Calculated properties

| compound | space group | method | result | expt. |
|---|---|---|---|---|
| monoclinic Tl2ThI4Br2 | C2/m | HSE06 | theoretical minimum direct band gap 3.80 eV; theoretical fundamental gap including spin–orbit effects 3.20 eV; theoretical min. direct gap (incl. SOC) 3.35 eV | - |
| rock-salt RbH | - | HSE06 | theoretical minimum direct band gap 3.90 eV; theoretical fundamental gap including spin–orbit effects 3.90 eV | band gap 4.91 eV (powder, optical transmission) |
| Cs4Bi2O5 | Cm | HSE06 | theoretical minimum direct band gap 3.93 eV; theoretical fundamental gap including spin–orbit effects 3.85 eV; theoretical min. direct gap (incl. SOC) 3.88 eV | - |
| C<sub>26</sub>H<sub>24</sub>CdF<sub>2</sub>N<sub>8</sub>O<sub>10</sub> | No. 2 | HSE06 | theoretical minimum direct band gap 4.19 eV; theoretical fundamental gap including spin–orbit effects 4.17 eV | - |
| Cd4BeSe5 | I-4 | HSE06 | theoretical minimum direct band gap 1.97 eV; theoretical fundamental gap including spin–orbit effects 1.83 eV; theoretical min. direct gap (incl. SOC) 1.83 eV | - |
| RbTlNiCl<sub>6</sub> | No. 149 | HSE06 | theoretical minimum direct band gap 3.52 eV; theoretical fundamental gap including spin–orbit effects 3.49 eV | - |
| CoAu<sub>3</sub>(NH<sub>3</sub>)<sub>6</sub>(CN)<sub>6</sub>·2H<sub>2</sub>O | No. 2 | r²SCAN+rVV10 | theoretical minimum direct band gap 2.70 eV; theoretical fundamental gap including spin–orbit effects 2.59 eV | - |
| ScF<sub>3</sub> | No. 167 | HSE06 | theoretical minimum direct band gap 8.88 eV; theoretical fundamental gap including spin–orbit effects 8.86 eV | - |
| Rb<sub>4</sub>RuO<sub>5</sub> | No. 5 | HSE06 | theoretical minimum direct band gap 2.66 eV | - |
| C4H6FeO6 | P212121 | HSE06 | theoretical minimum direct band gap 3.74 eV | - |
| scheelite RbRuO<sub>4</sub> | - | HSE06 | theoretical minimum direct band gap 1.77 eV | - |
| NaLiTiS<sub>3</sub> | No. 11 | HSE06 | theoretical minimum direct band gap 1.84 eV; theoretical fundamental gap including spin–orbit effects 1.70 eV | - |